DFT results

Formula; Space group; measured; Method; Transverse speed of sound in a polycrystal [km/s]; Elastic Debye temperature [K]
Cd1 Hg2 S1 Te3 Zn1; Cm; -; MACE-MPA-0 (machine-learned potential); 1.537; 160.8
LaNiC2; Amm2; Debye temperature = 445 K (orthorhombic Amm2, calorimetric, low-temperature specific heat); r2SCAN; 3.531; 485.6
Cu1 S2 Se1 Sn1 Y1; Cc; -; SevenNet-l3i5 (machine-learned potential); 1.901; 222.8
As4 Ba1 Ca3 P4; Cm; -; r2SCAN; 2.575; 297.8